{"formula": "TeO3", "sg": "R-3c", "xc": "DFT-PBEsol", "average volume per atom [Å³/atom]": 11.7, "expt.": "volume 11.27 Å³/atom (diffraction)"}
{"formula": "ordered Si₀.₅Ge₀.₅O₂", "sg": "#51", "case": "superlattice, 2/2 stacking", "xc": "rigid-ion Morse (force field)", "average volume per atom [Å³/atom]": 18.9}